Simulation summary

Formula; Symmetry; Case; observed; Theory; Remark; Result
tetragonal AlB4N5; I-4m2, tetragonal; biaxially strained by -1.5% in the (001) plane; -; r2SCAN; without LO-TO splitting; highest Γ-point phonon frequency 1240 cm-1
trigonal ZrVBr6; P-31m, trigonal; pressure: 3 GPa; -; HSE06+D3(BJ); -; net magnetic moment μ 0.00 μB/atom
ZnGeO3; Amm2; -; -; G0W0+BSE; -; "Eb^exc of the direct-exciton ground state 0.525 eV; 589 nm refractive index with excitonic contributions included 1.745"
rhombohedral InAlSb2; R3m, rhombohedral; +1.6% strain along [11-20], no Poisson relaxation; -; PBEsol; -; lowest optical-branch frequency at the BZ center (negative for an imaginary mode) 28.95 cm-1
antiperovskite Ba3SnO; Pm-3m; -; volume 32.34 Å³/atom (diffraction); LDA; -; volume per atom 30.7 A^3/atom
orthorhombic BaCu2InS4; I222, orthorhombic; -; -; PET-OMat-S (machine-learned potential); -; formation energy from the elements -0.77 eV per atom
hexagonal MgPbSSe; P-6m2, hexagonal; -; -; r2SCAN+rVV10; -; calculated band gap Eg 0.96 eV
monoclinic BaCuBSe3; C2/m, monoclinic; -; -; HSE06; -; "length of lattice vector a 12.04 Å; cell parameter along the b axis 6.904 Å; c 8.086 Å; density ρ 4.870 g/cm3; mean nearest-neighbour (NN) spacing 2.236 Å; conventional unit cell angle β 114.4 deg"
orthorhombic K2PbBiSb; Ima2, orthorhombic; -; -; r2SCAN; -; "density ρ 4.761 g/cm3; mean nearest-neighbour (NN) spacing 3.225 Å; length of lattice vector a 7.724 Å; cell parameter along the b axis 14.62 Å; c 7.610 Å; average nearest-neighbor distance around Sb (CN = 2) 2.945 Å"
RuB2-type osmium diboride; -; biaxially strained by +1% in the (001) plane; -; WC; -; average DOS within approximately ±0.2 eV of the Fermi level 0.208 states/eV per atom
TiNb3C4; Pm-3m; -; -; rSCAN; -; volume per atom 11.1 A^3/atom
monoclinic SnNb2O6 (tin niobate); C2/c, monoclinic; -1.2% axial strain in the [100] direction; SnNb2O6 (C2/c): a = 17.12 Å (film, 20 nm, X-ray diffraction, on the paper's own axes); r2SCAN; -; "length of lattice vector a 16.96 Å; cell parameter along the b axis 4.913 Å; c 5.595 Å; density ρ 5.706 g/cm3; mean nearest-neighbour (NN) spacing 1.907 Å; distance from oxygen to the closest atom in its first coordination shell 1.834 Å"
orthorhombic GaBNP; Pmc2_1, orthorhombic; with the lattice vectors of AlBNP; -; HSE06; -; calculated direct band gap 1.213 eV
tetragonal ZrAu4; I4/m, tetragonal; -; -; r2SCAN; -; formation energy from the elements -0.45 eV per atom
orthorhombic RuRhPtAl3; Amm2, orthorhombic; biaxially strained by +3% in the (001) plane; -; r2SCAN; without LO-TO splitting; highest Γ-point phonon frequency 351 cm-1
Hg7S5Te2; R3m; -; -; PET-MAD-S 1.6 (machine-learned potential); -; volume per atom 28.6 A^3/atom
monoclinic AlInSi2S6; Cm, monoclinic; +2.4% axial strain in the [100] direction; -; HISS; -; calculated band gap Eg 2.26 eV
orthorhombic Ni5ZnAl2; Cmmm, orthorhombic; -; -; rMS-RPBEl; -; average DOS within approximately ±0.2 eV of the Fermi level 0.320 states/eV per atom
orthorhombic LiGaSeS; I2_12_12_1, orthorhombic; biaxially strained by -0.75% in the (001) plane; -; CHGNet 0.3.0 (machine-learned potential); -; "total energy per atom referenced to zero strain 0.171 meV atom⁻¹; average in-plane stress (σxx + σyy)/2 (tensile > 0) -0.166 GPa"
monoclinic CdHg3O4; Pm, monoclinic; biaxially strained by +1% in the (010) plane; -; PET-MAD-S 1.6+D3(BJ) (machine-learned potential); -; "total energy per atom referenced to zero strain 1.342 meV atom⁻¹; average in-plane stress (σxx + σyy)/2 (tensile > 0) 1.337 GPa"
Cs2TaOBr4Cl; I4mm; -; -; PBEsol; -; "direction-averaged optical dielectric constant 3.391; static refractive index n(0) averaged over directions 1.841; birefringence (ne − no) -0.156"
SbS2; C2/m; -; -; MS1; doubtful: it includes the strain energy of another functional's geometry; formation energy from the elements -0.16 eV per atom
monoclinic TaNb3Ga4; Cm, monoclinic; -; -; r2SCAN+SOC; -; volume per atom 16.4 A^3/atom
trigonal Ag2ZrP2; P-3m1, trigonal; -; -; LDA; -; formation energy from the elements -0.48 eV per atom
rhombohedral InBiTe2; R3m, rhombohedral; -; -; LDA; -; formation energy from the elements -0.19 eV per atom
SiSSe; I212121; -; -; GLLB-SC; -; calculated band gap Eg 4.40 eV
hexagonal LiHfNO; P-6m2, hexagonal; -; -; rMS-RPBEl; -; formation energy from the elements -2.01 eV per atom
monoclinic Ti2MoZr6N3; C2/m, monoclinic; -; -; HSE06; -; volume per atom 16.7 A^3/atom
tetragonal YCuMnGe2; I-4m2, tetragonal; -1.5% axial strain in the [110] direction; -; r2SCAN+rVV10; -; calculated band gap Eg 0.00 eV
orthorhombic CuIn2Sn2; Fmm2, orthorhombic; -; -; PET-OMAD-S (machine-learned potential); -; ω_max(Γ) of the simulation cell 139.2 cm-1
triclinic LuAlBr5Cl; P1, triclinic; -; -; rVV10; -; incompressibility 18 GPa
ScHfTi2O4; P2/m; -; -; r2SCAN; -; formation energy from the elements -2.56 eV per atom